First-principles data

Within PBE, hexagonal MgZrIr6Si4 (P6/mmm) is found to have a ΔEf of -0.56 eV atom⁻¹.
Within PBE, trigonal Sn5S7Se3 (P3m1) (P3m1 ordering, 20% unlike pairs) is found to have a calculated smallest direct gap of 1.137 eV.
Within MACE-MPA-0 (machine-learned potential), Sr2ScNbO6 (Amm2) (-1.5% biaxial strain in the (010) plane) is found to have a volume of 13.7 Å³/atom.
Within PBEsol, hexagonal B3Nb3N8 (P-6) is found to have a me* of 1.03 mₑ.
Within rSCAN, CuPt-ordered In2PAs (R3m) is found to have a calculated band gap of 0.48 eV.
When SiSe2 (Ibam) is measured, a = 5.998, b = 9.669, c = 5.851 Å (diffraction, on the paper's own axes). When unstrained SiSe2 (Ibam) is measured, the density is 3.65 g/cm³. Within r2SCAN+D3(BJ), orthorhombic silicon diselenide (under biaxial strain of +1.5% in the (100) plane) is found to have a cell length a of 5.890 angstrom, a lattice parameter c of 5.927 angstrom, a density ρ of 3.607 g cm⁻³, a nearest-neighbor distance averaged over all atoms of 2.287 angstrom, a shortest Si–X distance (X in the first shell) of 2.287 angstrom and a longest center-to-vertex distance in the Si coordination polyhedron of 2.287 angstrom.
trigonal Sb2GaP2As (P3m1) was studied in PBE (remark: doubtful: it relaxed to a cell whose proportions differ from the given one's by over 8%), where its volume equals 30.7 Å³/atom.
As measured, unstrained SiC (2H, P63mc) has a band gap of 3.2 eV. 2H-SiC (P63mc) (+1.6% biaxial strain in the (10-10) plane) was studied in GW (G₀W₀@PBE), where its calculated band gap equals 3.00 eV.
Within SCAN, A15 V3Pb (uniaxially strained by +1.6% along [111], zero transverse strain) is found to have a DOS near EF (about ±0.2 eV) of 1.152 states/eV per atom.
monoclinic Ni3Cu3Sn2 (Pm) (ε_[001] = -3%, uniaxial) was studied in revTPSS, where its DOS near EF (about ±0.2 eV) equals 0.505 states/eV per atom.
Within PBEsol, defect chalcopyrite mercury gallium selenide (remark: doubtful) is found to have a one-third of the trace of the high-frequency dielectric tensor of 9.049 and a directionally averaged long-wavelength refractive index of 3.008.
GeZrO4 (P21/m) (-1% uniaxial strain along [010]) was studied in HSE06@PBE, where its calculated band gap equals 5.40 eV.
cubic TiW (Pm-3m) (ε_[111] = +1.2%, uniaxial) was studied in PBE, where its volume equals 16.1 Å³/atom.
tetragonal NiAg3 (P4/mmm) (ε_[110] = -1.5%, uniaxial) was studied in MACE-MPA-0 (machine-learned potential), where its strain energy per atom equals 0.644 meV/atom and its axial stress under uniaxial loading (tensile positive) equals -0.824 GPa.
cubic TlCaCl3 (thallium calcium chloride) (Pm-3m) was studied in PBE (remark: without LO-TO splitting), where its highest optical phonon frequency at Γ equals 266 cm^-1.
Within HSE06@PBE, a sheet of TlGaSSe (remark: doubtful) is found to have an electron affinity (EA) of 3.88 eV.
Within SevenNet-0+D3(BJ) (machine-learned potential), LaYAlGaO6 (R3) (-1.5% biaxial strain in the (0001) plane) is found to have a strain energy per atom of 6.058 meV/atom and an average in-plane stress (tensile positive) of -5.894 GPa.
Within PET-OMat-S (machine-learned potential), SrCaTiMnO6 (Pmmm) (+1.5% biaxial strain in the (001) plane) is found to have a volume of 11.8 Å³/atom.
In experiments on Si (Fd-3m) at ambient pressure, the volume is 20.02 Å³/atom (298 K, diffraction). Within PET-MAD-S 1.6 (machine-learned potential), open-framework silicon (Si24) (under 4 GPa) is found to have a volume of 20.8 Å³/atom.
In2SiGeO7 (Cm) was studied in PBEsol (remark: doubtful), where its hole conductivity effective mass (directional harmonic mean) equals 2.314 mₑ.
In2Ga2P3Sb (Amm2) was studied in PBEsol, where its longest center-to-vertex distance in the P coordination polyhedron equals 2.599 angstrom.
Within PET-MAD-S 1.6 (machine-learned potential), orthorhombic Cd4Se3Te (Pmm2) is found to have an isotropic shear modulus μ (Hill approximation) of 14.47 GPa, a VRH Young's modulus of 39.12 GPa, a Poisson's ratio (Voigt–Reuss–Hill average) of 0.352, a longitudinal wave velocity of the polycrystalline aggregate of 3.376 km/s, an isotropic aggregate VS of 1.613 km/s and a θD from elastic constants of 173.1 K.
tetragonal SnSi4Ge5 (I-4) (ε_[001] = -1.6%, uniaxial) was studied in HSE06@PBE, where its calculated band gap equals 0.86 eV.
Within LDA, a two-dimensional (2D) nanosheet of SnO (stannous oxide) is found to have a VBM depth below vacuum of 5.75 eV.
Within PBE, monoclinic Pt4GeSi3 (Pm) is found to have an average of the 10 shortest interatomic distances from the Pt site of 2.718 angstrom.
Within PBEsol0, Al2AsSb (P3m1) (+2% uniaxial strain along [1-100], other dimensions held) is found to have a calculated smallest direct gap of 1.608 eV.
Measurements on NaFeO2 (Pna21) find a volume of 13.60 Å³/atom (diffraction). Within PBEsol, γ-sodium ferrite (starting from the P41212 structure) (remark: not the ground state) is found to have a volume of 14.0 Å³/atom.
calcite-type vanadium borate was studied in LDA, where its DOS near EF (about ±0.2 eV) equals 0.436 states/eV per atom, its spin polarization near the Fermi level equals 100 % and its maximum atom-resolved spin moment equals 1.873 μB.
rhombohedral In2TeSe (R3m) was studied in r2SCAN+D3(BJ), where its volume equals 32.6 Å³/atom.
Within r2SCAN, rhombohedral LaYAl2O6 (R32) (ε_[0001] = -1%, uniaxial) is found to have a volume of 10.5 Å³/atom.
Li2RuAl (F-43m) was studied in PET-MAD-S 1.6 (machine-learned potential), where its ΔEf equals -0.15 eV atom⁻¹.
Within PBEsol, Ba2PbSnO6 (P4/mmm) is found to have a volume of 14.9 Å³/atom.